DFT results

At the r2SCAN+SOC level, MoAl2 [P4/mmm, No. 123] shows a volume of 19.0 Å³ per atom.
At the revPBE0 level, ZnCd3SSeTe2 [Cm, No. 8] shows a volume of 30.0 Å³ per atom.
At the TM level, 4H-elemental silver (ε_[11-20] = +1.2%, uniaxial) shows a volume of 16.9 Å³ per atom. When unstrained Ag (P63/mmc) is measured, the volume is 18.04 Å³/atom (diffraction).
At the DFT-PBEsol level, La2Ag5PtAl4 [Cmmm, No. 65] shows a volume of 19.4 Å³ per atom.